| Compound | Symmetry | Case | observed | Functional | Remark | Result |
|---|---|---|---|---|---|---|
| GaZn2AgSe4 | #121 | - | - | DFT (r2SCAN) | - | formation energy per atom -0.69 eV per atom |
| ScO | Pmmn | - | - | r2SCAN, from the elastic constants | - | polycrystalline P-wave velocity VP 7.80 km/s; polycrystalline transverse sound velocity 4.10 km/s; θD from the elastic constants Cij 558 K |
| Ce2O2Te | #139 | - | volume = 21.57 Å³/atom (diffraction) | DFT (r2SCAN) | - | atomic volume 21.6 Å3/atom |
| Zn17DyCa | #160 | - | - | DFT (r2SCAN) | 4f moments left out | net magnetic moment μ 0.00 μB/atom |
| MoS2 | #194 | - | electronic permittivity = 15.2 (single crystal, in the basal plane, oscillator fit to polarized infrared reflectance) | DFT (r2SCAN) | - | ε∞ (r2SCAN) 12.34 |
| Ga3AsTe2Se | Cm | - | - | r2SCAN+rVV10 | - | atomic volume 27.1 Å3/atom |
| Ni5Si3 | P63/mcm | - | Ni5Si3 (phase not stated): Young's modulus = 176.58 GPa | DFT (r2SCAN) | - | G 65 GPa; Young modulus 174 GPa |
| MoHf2Si2(211) surface | #127 | - | - | DFT (r2SCAN) | - | surface formation energy 2.28 J/m2 |
| Ga5AgO8 | #216 | - | - | DFT (r2SCAN) | - | mass density 6.37 g/cc; decomposition energy ΔEd (compound minus competing phases) 156 meV/atom; atomization energy per atom 4.58 eV per atom; N(EF) 0.04 per eV per atom |
| ilmenite SnZnO3 | - | - | - | DFT (r2SCAN) | - | weighted surface energy of the Wulff shape 0.97 J/m2; proportion of the equilibrium particle surface occupied by the dominant facet type 33 %; flatness of the equilibrium crystal shape 2.46; elongation of the equilibrium crystal habit 1; Wulff crystal sphericity 0.828; E_form (5 nm NP) -1.620 eV per atom |
| HfSc3N4 | #65 | sulfur in an interstitial position | - | DFT (r2SCAN) | - | binding energy Eb of one inserted S atom -6.36 eV; change in cell volume induced by one extra sulfur atom 20.9 Å³; change in total magnetization of the cell upon insertion of one S atom 0.00 μB |
| Dy3Co3Cu | Cmcm | - | - | DFT (r2SCAN) | - | mass density 9.41 g/cc; decomposition energy ΔEd (compound minus competing phases) 32 meV/atom; N(EF) 0.35 per eV per atom |
| corundum-type In2S3(01-12) surface | - | - | - | DFT (r2SCAN) | - | r2SCAN energy change on adsorption of CH4 without dissociation -0.09 eV |
| kusachiite (CuBi2O4) | - | - | - | r2SCAN+U | - | formation energy per atom -1.24 eV per atom |
| Ru3MoP2 | #26 | - | - | DFT (r2SCAN) | - | formation energy per atom -0.55 eV per atom |
| InCd2AgS4 | #8 | - | - | the study of doping limits (r2SCAN+rVV10, against HSE06's band edges) | - | CBM energy minus n-type Fermi-level pinning energy 0.28 eV; p-type pinning level E_pin − E_VBM 0.44 eV |